Simulation summary

DFT (PBE) gives the (11-20) surface plane of TlGaPAs (P3m1) (film 6.1 angstroms in thickness) an electron affinity of 4.7 eV. DFT (PBEsol) predicts that the (100) surface of MgSiO3 (C2/m) (6.2 Å film) has an electron affinity of 2.9 eV. vdW-DF-cx gives the (100) surface of SiGe (Pmma) (4.0 Å film, hydrogen-capped) an electron affinity of 2.8 eV. DFT (PBE) predicts that the (11-20) surface plane of PbSnSeTe (R3m) (film 8.8 angstroms in thickness) has an electron affinity of 3.8 eV. DFT (PBEsol) gives a neutral Te antisite on the S site (Te_S) in a sheet of Ga6Te3SeS2 (36-site supercell) (remark: doubtful) an electron affinity of 4.2 eV. DFT (PBEsol) predicts that the (10-11) surface of LuInO3 (R-3) (9.2 Å film) has an electron affinity of 3.5 eV. DFT (PBE) gives the (010) surface plane of AgAlSeTe (Cc) (film 4.4 angstroms in thickness) an electron affinity of 3.3 eV. HSE06@PBE gives the (001) surface plane of rutile HfO2 (film 11.3 angstroms in thickness) an electron affinity of 1.6 eV. As measured, HfO2 (phase not stated) has an electron affinity of 2.7 eV. PBE+D3 predicts that the (100) surface plane of ordered Ga0.4Al0.6P0.4As0.6 (Imm2) (film 5.9 angstroms in thickness) has an electron affinity of 4.9 eV. DFT (PBE) predicts that the (100) surface plane of ordered Ga0.4Al0.6As0.2Sb0.8 (Imm2) (film 4.3 angstroms in thickness) has an electron affinity of 4.2 eV. DFT (r2SCAN) predicts that the (100) surface of Bi2OSe2 (P4/nmm) (8.1 Å film) has an electron affinity of 4.4 eV. DFT (PBE) predicts that the (110) surface of zinc-blende ZnS (F-43m) (5.8 Å film) has an electron affinity of 3.6 eV. As measured, it has an electron affinity of 3.8 eV ((110) face, photoemission ionisation energy minus band gap).